DFT results

We ran DFT-PBE on the (11-20) face of ZrSiC2 [R3m] (film thickness 9.9 Å) and found that its surface energy γ is 1.2 J m-2. We ran DFT-PBEsol on the (110) face of FeNiP4 [P2/m] (film thickness 5.0 Å) (remark: doubtful) and found that its surface energy γ is 0.9 J m-2. We ran DFT (LDA) on a F-for-O substitution in HfO2 [P-3m1] (1 out of 18) (remark: doubtful) and found that its net μ_spin per cell is 0.023 μ_B and its largest single-site spin moment (m_max) is 0.002 μ_B. When the (001) face of rock-salt HfN [Fm-3m] (film thickness 9.0 Å) is calculated with MACE-MPA-0 (machine-learned potential), the surface energy γ is 1.4 J m-2. When the (100) face of In2BAs3 [Imm2] (film thickness 9.8 Å) is calculated with DFT-PBEsol, the mean nearest-neighbor separation is 2.252 Å, the z_max − z_min of the slab's atomic positions is 8.442 Å and the minimum distance between any two atoms is 2.022 Å. When the (101) face of Zr2Ga [I4/mcm] (film thickness 10.5 Å) is calculated with DFT-r2SCAN, the workfunction is 3.6 eV. When a sheet of 2H-MoTe2 [P63/mmc] (1 layer) is calculated with r2SCAN+rVV10, the valence band maximum below the vacuum level is 5.1 eV. Experimentally, MoTe2 (P63/mmc) has an ionisation energy of 4.9 eV ((0001) face, photoemission). We ran PET-OMat-S (machine-learned potential) on hcp Zn [P63/mmc] (remark: doubtful: it relaxed to a cell whose proportions differ from the given one's by over 8%) and found that its V/N is 15 A^3/atom. Measurements on it find a volume of 15.21 Å³/atom (diffraction). We ran rev-vdW-DF2 on a two-dimensional structure of WMoO4Br4 [Pm] (2 monolayers) and found that its electron affinity χ is 6.0 eV. When the (010) face of ordered In0.25Ga0.75N [Cm] (film thickness 8.2 Å) is calculated with HSE06@PBE, the calculated bandgap is 2.3 eV. Experimentally, In0.25Ga0.75N (alloy, wurtzite, P63mc) has a band gap of 2.71 eV (film, spectroscopic ellipsometry). When the (100) face of Ga2AlAsSb2 [Imm2] (film thickness 8.6 Å) is calculated with SCAN, the electron affinity χ is 4.3 eV. When Y2TaNbO8 [P2] is calculated with DFT-PBEsol, the directional harmonic mean hole mass ⟨1/m_h*⟩⁻¹ is 1.764 m_0 and the mixing energy relative to YNbO4 and YTaO4 in the P2/c structure is 0.171 meV per atom. When a two-dimensional structure of PdNb2S3Se3 [Cm] (2 monolayers) is calculated with PBE+D3(BJ), the cleaving energy is 0.5 J m-2. When InSbSe3 [R3m] is calculated with DFT (LDA), the directional harmonic mean hole mass ⟨1/m_h*⟩⁻¹ is 0.346 m_0. We ran DFT-PBEsol on SiGe [Cmc21] and found that its calculated bandgap is 0.3 eV. Experimentally, Si0.5Ge0.5 (alloy, amorphous) has an optical gap of 1.45 eV (film, hydrogenated a-Si,Ge:H, about 50 at.% Ge, glow discharge, Tauc plot). When neutral Si on the Ge site in ordered Sn0.25Ge0.125Si0.625 [Amm2] (32-atom supercell, referenced to the pure elements) is calculated with DFT-PBEsol, the formation energy E_f is 0.0 eV.